First-principles data

Task: estimate the PBEsol ΔSCF, scaled to measurement result for SrAl2S4 in Cccm.
Answer: estimated position of the lowest-energy 4f–5d absorption of trivalent cerium 3.23 eV

Task: estimate the PBEsol ΔSCF, scaled to measurement result for beta-YF3.
Answer: estimated position of the lowest-energy 4f–5d absorption of trivalent cerium 4.92 eV